Simulation summary

When AgCsMgTe2 (space group I-4m2, tetragonal) is calculated with PET-OMat-S (machine-learned potential), the elastic constant C44 is 8.13 GPa, the Poisson's ratio (Hill average) is 0.282, the longitudinal speed of sound in a polycrystal is 2.535 km/s, the transverse speed of sound in a polycrystal is 1.397 km/s and the elastic Debye temperature is 142.1 K.
We ran r2SCAN+rVV10 on Al2Ga4N3P3 (space group C222, orthorhombic) and found that its volume is 15 Å³ per atom.
When Y2Se3 (space group R-3c) (on the lattice of La2Se3) is calculated with AM05, the computed smallest direct gap is 2.038 eV.
When ordered KNaSe0.5Te0.5 (space group P4mm, tetragonal) is calculated with DFT-LDA (remark: without LO-TO splitting), the highest zone-center phonon frequency is 209 cm⁻¹.
We ran HSE06 hybrid DFT on MgY2InO (space group P4/mmm) and found that its computed band gap is 0.0 eV.
We ran DFT-LDA on hcp cobalt and found that its lowest optical phonon at the zone centre (negative if imaginary) is 167.2 cm⁻¹.
We ran r2SCAN+D3(BJ) on Ga3Mg (space group I4/mmm, tetragonal) and found that its density of states within about 0.2 eV of the Fermi level is 0.326 states/eV per atom and its mean Fermi velocity is 13.49 10⁵ m/s.
When AlCl6Cs2K (space group Fm-3m, cubic) is calculated with DFT (PBEsol) (remark: without LO-TO splitting), the highest zone-center phonon frequency is 346 cm⁻¹.
We ran HSE06 hybrid DFT on BeCdSeTe (space group Pmm2, orthorhombic) (+1% biaxial strain in the (100) plane) and found that its lowest optical phonon at the zone centre (negative if imaginary) is 69.16 cm⁻¹.
When AsAuCO (space group P21/m, monoclinic) is calculated with DSH, the computed band gap is 2.5 eV.
We ran DFT (PBEsol) on silicon diselenide (SiSe2) (space group I-42d, tetragonal) (+3.6% biaxial strain in the (001) plane) (remark: without LO-TO splitting) and found that its highest zone-center phonon frequency is 443 cm⁻¹. In experiments on unstrained SiSe2 (bulk chain structure of edge-sharing tetrahedra, Ibam), the highest zone-centre phonon is 515 cm⁻¹ (Raman).
When SnGeSeTe (space group Pmc21) is calculated with SCAN+rVV10, the computed band gap is 0.5 eV.
We ran DFT (PBEsol) on ordered Zr0.5Ti1.5Ge (space group I4mm, tetragonal) and found that its resistivity times mean free path, ρλ (in the basal plane) is 10.28 10⁻¹⁶ Ω m², its resistivity times mean free path, ρλ (along c) is 12.90 10⁻¹⁶ Ω m² and its Poisson's ratio (Hill average) is 0.300.
When W2S3Se (space group Imm2) is calculated with DFT-LDA (remark: doubtful: it includes the strain energy of another functional's geometry), the formation energy is -0.7 eV per atom.
When GaTa (space group Cmcm, orthorhombic) is calculated with r2SCAN meta-GGA, the lowest optical phonon at the zone centre (negative if imaginary) is 79.88 cm⁻¹.
When CuInSb (space group P4/nmm, tetragonal) is calculated with MACE-MPA-0 (machine-learned potential), the elastic constant C44 is 10.81 GPa, the Poisson's ratio (Hill average) is 0.402, the longitudinal speed of sound in a polycrystal is 3.151 km/s, the transverse speed of sound in a polycrystal is 1.278 km/s and the elastic Debye temperature is 151.0 K.
When zinc blende magnesium selenide (+1.2% biaxial strain in the (111) plane) is calculated with HSE06+BSE, the refractive index at 589 nm with excitons is 2.460. Experiment gives unstrained MgSe (rock salt, Fm-3m) a refractive index of 2.44 (at 589 nm).
When BeHg3SeTe3 (space group R3m, rhombohedral) is calculated with DFT (PBEsol), the lowest optical phonon at the zone centre (negative if imaginary) is 17.50 cm⁻¹.
When CdH6RuSr (space group Cm, monoclinic) is calculated with HSE06 hybrid DFT, the computed band gap is 3.5 eV.
When BPSi2 (space group I-42d, tetragonal) (at 8 GPa) is calculated with PBEsol+D3, the lowest optical phonon at the zone centre (negative if imaginary) is 180.7 cm⁻¹.
We ran HISS on ordered Sn0.5Ge0.5O2 (space group Pmmm, orthorhombic) and found that its volume is 10 Å³ per atom.
When C4Hf2MoZr (space group Pmmm, orthorhombic) is calculated with HISS, the computed band gap is 0.0 eV.
When Cd2MgS2Te (space group P3m1, trigonal) (at 1.5 GPa) is calculated with HSE06 hybrid DFT, the computed smallest direct gap is 1.024 eV.
We ran SevenNet-0 (machine-learned potential) on CuRuZr4 (space group P4/mmm, tetragonal) and found that its formation energy is -0.2 eV per atom.